Relaxed structures from a DFT study of Si on O's site in In2O3 (Ia-3); Si relaxed off the site, like an interstitial beside a vacancy

They can include metastable forms, forms that only their symmetry keeps from distorting, and reference structures, such as a clean host or a free molecule. Many lattices were held, and may come from another functional.

A supercell with the defect (32 In, 47 O and 1 Si atoms, charge +4), relaxed in r2SCAN:
80
Lattice="0 0 -10.1756 0 10.1756 0 10.1756 0 0" pbc="T T T"
In 7.643 2.204 -10.174
In 10.158 5.1 -10.166
In 7.637 7.274 -10.165
In 10.101 10.133 -10.175
In 2.541 7.927 -10.143
In 5.151 10.143 -10.149
O 3.695 1.383 -9.309
O 6.536 3.76 -9.228
O 1.391 6.465 -9.175
O 8.739 8.81 -9.165
O 6.064 6.51 -8.86
O 9.22 1.417 -8.829
O 0.962 3.678 -8.85
O 3.742 4.121 -8.752
O 4.107 8.742 -8.772
O 1.316 9.245 -8.756
O 6.45 0.971 -8.75
O 8.841 6.069 -8.721
In 5.141 2.58 -8.054
In 2.898 0.077 -7.879
In 10.143 7.651 -7.9
In 2.193 5.114 -7.707
In 7.274 5.109 -7.664
In 7.987 10.156 -7.65
In 9.994 2.704 -7.389
In 5.128 7.579 -7.339
O 6.406 9.152 -6.579
O 4.156 1.37 -6.538
O 8.783 4.19 -6.499
O 3.772 6.058 -6.545
O 6.018 3.665 -6.435
O 0.962 6.448 -6.415
O 9.207 8.848 -6.324
O 1.577 0.593 -6.073
O 8.691 1.438 -6.128
O 1.362 3.658 -6.139
O 6.523 6.442 -6.076
O 3.48 8.886 -5.928
In 2.781 2.453 -5.328
In 5.324 0.078 -5.194
In 7.6 2.958 -5.101
In 5.163 5.119 -5.082
In 10.132 5.074 -5.071
In 2.545 6.98 -5.074
In 7.645 7.929 -5.077
Si 2.451 9.807 -5.069
In 9.819 0.25 -4.81
O 1.553 8.82 -4.154
O 3.308 0.624 -4.051
O 6.462 1.415 -4.071
O 8.754 6.404 -4.092
O 3.767 3.681 -4.049
O 9.24 3.603 -3.775
O 6.023 8.79 -3.781
O 6.499 4.184 -3.669
O 4.122 6.446 -3.732
O 1.314 6.032 -3.618
O 8.78 9.103 -3.543
In 5.266 2.72 -2.766
In 10.132 7.565 -2.83
In 2.875 5.088 -2.473
In 8.004 5.096 -2.499
In 7.242 10.142 -2.481
In 2.193 10.172 -2.257
In 10.128 2.528 -2.202
In 5.101 7.615 -2.211
O 8.804 0.944 -1.413
O 1.326 4.104 -1.427
O 6.427 6.057 -1.439
O 3.777 9.213 -1.378
O 6.046 1.42 -1.337
O 4.118 3.69 -1.324
O 9.194 6.5 -1.301
O 0.962 8.703 -1.346
O 1.363 1.378 -0.958
O 8.756 3.727 -0.982
O 3.664 6.45 -0.968
O 6.504 8.802 -0.96
In 2.531 2.935 -0.012
In 5.096 5.113 -0.002

A supercell with the defect (64 In, 95 O and 1 Si atoms, charge +4), relaxed in r2SCAN:
160
Lattice="-10.1756 -10.1756 0 -10.1756 0 -10.1756 0 -10.1756 -10.1756" pbc="T T T"
O -11.594 -11.508 -19.349
O -14.298 -13.825 -19.013
O -16.604 -16.233 -18.946
In -13.056 -15.245 -17.822
In -12.38 -10.181 -17.806
In -15.264 -12.711 -17.466
O -16.183 -18.975 -16.714
O -16.611 -14.318 -16.675
O -13.914 -11.147 -16.686
O -14.326 -16.693 -16.605
O -11.117 -11.477 -16.499
O -18.988 -16.705 -16.322
O -13.82 -13.911 -16.255
O -8.574 -9.588 -16.255
O -11.6 -8.708 -16.318
In -17.571 -17.901 -15.505
In -12.714 -17.44 -15.293
In -15.223 -15.206 -15.267
In -17.81 -13.059 -15.261
In -12.724 -12.387 -15.263
Si -7.707 -10.553 -15.253
In -10.522 -9.907 -14.98
O -11.595 -13.937 -14.299
O -8.598 -11.544 -14.343
O -13.792 -8.858 -14.305
O -13.926 -18.915 -14.238
O -16.593 -16.684 -14.217
O -6.853 -9.559 -14.237
O -11.102 -6.547 -13.951
O -11.162 -16.714 -13.92
O -13.871 -16.16 -13.87
O -16.252 -13.879 -13.908
O -14.305 -11.618 -13.921
O -19.006 -14.312 -13.848
O -8.864 -14.309 -13.783
O -11.545 -11.245 -13.718
In -10.219 -12.793 -13.02
In -15.085 -17.613 -12.936
In -12.354 -15.262 -12.701
In -17.495 -15.244 -12.682
In -13.112 -10.198 -12.685
In -2.884 -10.189 -12.693
In -12.374 -5.079 -12.697
In -8.015 -10.168 -12.452
In -10.174 -17.822 -12.385
In -15.271 -12.742 -12.379
In -5.073 -12.707 -12.389
In -10.226 -7.628 -12.368
O -11.538 -19.377 -11.6
O -8.837 -16.233 -11.615
O -13.932 -14.319 -11.605
O -16.612 -11.16 -11.575
O -6.405 -11.109 -11.597
O -11.53 -9.231 -11.593
O -8.845 -6.07 -11.591
O -11.164 -13.858 -11.494
O -19.385 -11.6 -11.513
O -9.219 -11.646 -11.531
O -4.13 -8.751 -11.514
O -14.289 -8.746 -11.522
O -6.082 -6.497 -11.496
O -11.146 -3.652 -11.505
O -6.506 -13.892 -11.166
O -11.6 -6.43 -11.158
O -11.6 -16.621 -11.149
O -16.701 -13.923 -11.13
O -13.847 -11.551 -11.139
O -3.667 -11.513 -11.149
O -8.812 -8.789 -11.132
In -7.63 -17.44 -10.228
In -10.18 -15.268 -10.189
In -12.725 -13.086 -10.181
In -17.835 -12.392 -10.192
In -15.225 -10.194 -10.207
In -12.71 -7.971 -10.184
In -2.547 -7.971 -10.169
In -10.191 -5.062 -10.158
In -5.099 -5.084 -10.162
In -12.714 -2.873 -10.163
In -7.614 -12.402 -10.137
In -10.234 -10.207 -10.144
In -5.071 -10.18 -10.131
In -7.648 -7.263 -10.137
O -16.635 -8.783 -9.295
O -8.762 -13.921 -9.218
O -11.623 -11.548 -9.196
O -6.536 -8.835 -9.219
O -13.803 -6.402 -9.232
O -3.676 -6.44 -9.204
O -8.772 -3.701 -9.166
O -9.19 -16.674 -8.854
O -14.285 -13.85 -8.857
O -11.52 -14.315 -8.752
O -16.232 -11.611 -8.788
O -6.069 -11.601 -8.828
O -8.846 -11.156 -8.768
O -13.915 -9.212 -8.758
O -11.152 -8.753 -8.827
O -0.961 -8.745 -8.84
O -9.232 -6.505 -8.832
O -3.736 -9.196 -8.745
O -6.439 -6.052 -8.735
O -11.512 -4.079 -8.72
O -8.849 -0.912 -8.734
In -15.197 -7.584 -8.062
In -10.191 -12.741 -7.967
In -5.104 -7.64 -7.969
In -17.423 -10.104 -7.885
In -10.195 -2.493 -7.908
In -7.957 -15.223 -7.684
In -12.361 -10.186 -7.652
In -8.006 -5.098 -7.662
In -2.912 -5.082 -7.653
In -7.312 -10.175 -7.626
In -0.184 -7.444 -7.403
In -10.182 -7.645 -7.287
In -5.052 -2.605 -7.34
O -13.95 -11.201 -6.59
O -6.407 -4.102 -6.562
O -8.86 -9.203 -6.514
O -11.532 -6.081 -6.537
O -1.382 -5.963 -6.481
O -9.196 -13.877 -6.44
O -11.166 -11.618 -6.428
O -6.075 -8.757 -6.434
O -4.121 -6.51 -6.438
O -9.231 -3.68 -6.41
O -6.52 -11.531 -6.065
O -8.748 -6.416 -6.056
O -3.673 -3.741 -6.057
O -11.665 -8.865 -6.041
O -6.674 -1.288 -5.938
In -15.01 -10.091 -5.2
In -10.184 -15.234 -5.074
In -12.7 -12.409 -5.082
In -10.184 -10.18 -5.08
In -5.094 -10.181 -5.092
In -7.636 -7.975 -5.087
In -2.582 -7.246 -5.073
In -10.217 -5.132 -5.091
In -5.053 -5.115 -5.08
In -7.633 -3.219 -5.076
O -8.763 -11.533 -4.107
O -6.514 -6.417 -4.126
O -1.431 -3.755 -4.09
O -4.14 -1.371 -3.785
O -11.546 -11.15 -3.664
O -6.419 -9.201 -3.658
O -9.2 -8.759 -3.746
O -6.034 -3.686 -3.746
O -3.73 -6.068 -3.639
In -10.178 -12.715 -2.876
In -5.086 -7.644 -2.891
In -7.966 -10.176 -2.544
In -7.268 -5.11 -2.512
O -3.741 -4.088 -1.439
O -6.034 -6.501 -1.348
O -8.752 -8.833 -0.967
In -10.194 -10.177 -0.028
In -5.072 -5.06 -0.017

A supercell with the defect (32 In, 47 O and 1 Si atoms, charge +4), relaxed in HSE06:
80
Lattice="0 0 -10.1514 0 10.1514 0 10.1514 0 0" pbc="T T T"
In 10.132 5.092 -10.146
In 7.617 7.262 -10.144
In 2.532 7.91 -10.124
In 5.133 10.126 -10.132
O 3.681 1.382 -9.281
O 6.517 3.751 -9.206
O 1.387 6.453 -9.154
O 8.72 8.794 -9.145
O 9.195 1.419 -8.808
O 0.958 3.674 -8.832
O 6.051 6.493 -8.843
O 4.098 8.721 -8.755
O 6.432 0.972 -8.734
O 3.729 4.11 -8.738
O 8.818 6.061 -8.706
O 1.318 9.225 -8.746
In 5.127 2.576 -8.036
In 2.898 0.071 -7.861
In 10.118 7.638 -7.883
In 2.186 5.103 -7.694
In 7.256 5.101 -7.65
In 7.971 10.135 -7.631
In 9.964 2.706 -7.375
In 5.122 7.561 -7.328
O 6.387 9.135 -6.565
O 4.146 1.371 -6.519
O 8.76 4.182 -6.487
O 3.762 6.05 -6.533
O 6.007 3.663 -6.424
O 0.962 6.427 -6.405
O 9.182 8.832 -6.315
O 1.585 0.582 -6.081
O 8.67 1.439 -6.114
O 1.36 3.64 -6.131
O 6.507 6.432 -6.065
O 3.479 8.866 -5.915
In 2.767 2.438 -5.313
In 5.309 0.076 -5.182
In 7.58 2.954 -5.092
In 5.151 5.11 -5.076
In 10.105 5.063 -5.062
In 2.539 6.961 -5.065
In 7.632 7.919 -5.072
Si 2.443 9.781 -5.065
In 9.801 0.286 -4.771
O 1.567 8.78 -4.151
O 6.437 1.414 -4.066
O 8.732 6.392 -4.086
O 3.288 0.622 -4.042
O 3.758 3.665 -4.046
O 9.211 3.603 -3.767
O 6.009 8.771 -3.773
O 6.482 4.177 -3.665
O 4.109 6.424 -3.725
O 1.31 6.017 -3.615
O 8.754 9.083 -3.543
In 5.257 2.722 -2.764
In 10.1 7.548 -2.829
In 2.867 5.075 -2.471
In 7.982 5.088 -2.497
In 7.222 10.117 -2.477
In 2.173 10.139 -2.263
In 10.095 2.524 -2.198
In 5.085 7.599 -2.207
O 8.778 0.944 -1.406
O 1.322 4.092 -1.426
O 6.41 6.048 -1.437
O 3.758 9.194 -1.377
O 6.031 1.42 -1.341
O 4.106 3.684 -1.326
O 9.167 6.485 -1.302
O 0.953 8.682 -1.349
O 1.361 1.375 -0.973
O 8.731 3.721 -0.984
O 3.653 6.437 -0.972
O 6.48 8.784 -0.961
In 7.622 2.199 0
In 2.522 2.928 -0.016
In 5.083 5.102 -0.005
In 10.077 10.114 0

A supercell with the defect (32 In, 47 O and 1 Si atoms, charge +4), relaxed in PBEsol:
80
Lattice="0 0 -10.1698 0 10.1698 0 10.1698 0 0" pbc="T T T"
In 7.627 7.267 -10.164
In 10.152 5.109 -10.15
In 2.55 7.918 -10.125
In 5.153 10.135 -10.144
O 3.688 1.381 -9.314
O 6.523 3.754 -9.222
O 1.394 6.459 -9.165
O 8.74 8.804 -9.182
O 0.963 3.673 -8.852
O 6.065 6.499 -8.861
O 6.431 0.977 -8.75
O 9.201 1.413 -8.839
O 4.102 8.74 -8.761
O 3.737 4.12 -8.748
O 8.83 6.062 -8.718
O 1.307 9.243 -8.749
In 5.126 2.58 -8.05
In 2.888 0.083 -7.876
In 10.139 7.63 -7.924
In 2.191 5.111 -7.694
In 7.267 5.09 -7.662
In 7.954 10.135 -7.684
In 9.99 2.7 -7.393
In 5.123 7.563 -7.345
O 6.393 9.134 -6.579
O 4.134 1.356 -6.534
O 8.776 4.176 -6.488
O 3.768 6.063 -6.541
O 6.014 3.649 -6.428
O 0.96 6.457 -6.41
O 9.146 8.773 -6.371
O 8.693 1.416 -6.143
O 1.352 3.673 -6.142
O 6.511 6.42 -6.084
O 1.527 0.642 -6.04
O 3.457 8.898 -5.907
In 2.799 2.495 -5.342
In 5.323 0.078 -5.196
In 7.606 2.94 -5.099
In 5.156 5.113 -5.081
In 10.133 5.075 -5.068
In 2.544 7.007 -5.077
In 7.604 7.895 -5.065
In 9.787 0.093 -4.97
Si 2.447 9.855 -5.048
O 6.464 1.41 -4.069
O 8.75 6.396 -4.082
O 1.495 8.893 -4.133
O 3.299 0.681 -4.018
O 3.773 3.704 -4.037
O 9.269 3.565 -3.78
O 6.032 8.786 -3.78
O 6.51 4.175 -3.674
O 4.121 6.459 -3.736
O 1.317 6.057 -3.617
O 8.798 9.11 -3.555
In 5.265 2.719 -2.769
In 10.13 7.562 -2.814
In 2.88 5.102 -2.477
In 7.995 5.097 -2.499
In 7.248 10.148 -2.491
In 5.109 7.608 -2.209
In 2.233 10.152 -2.23
In 10.112 2.587 -2.144
O 8.818 0.967 -1.441
O 1.327 4.131 -1.415
O 6.423 6.055 -1.439
O 3.799 9.184 -1.362
O 6.051 1.418 -1.338
O 4.113 3.691 -1.328
O 9.185 6.498 -1.297
O 0.975 8.699 -1.334
O 1.361 1.396 -1.007
O 8.733 3.752 -0.964
O 3.669 6.446 -0.967
O 6.514 8.804 -0.971
In 7.628 2.205 -0.003
In 2.535 2.941 -0.016
In 5.092 5.106 -0.004
In 10.099 10.133 -0.013
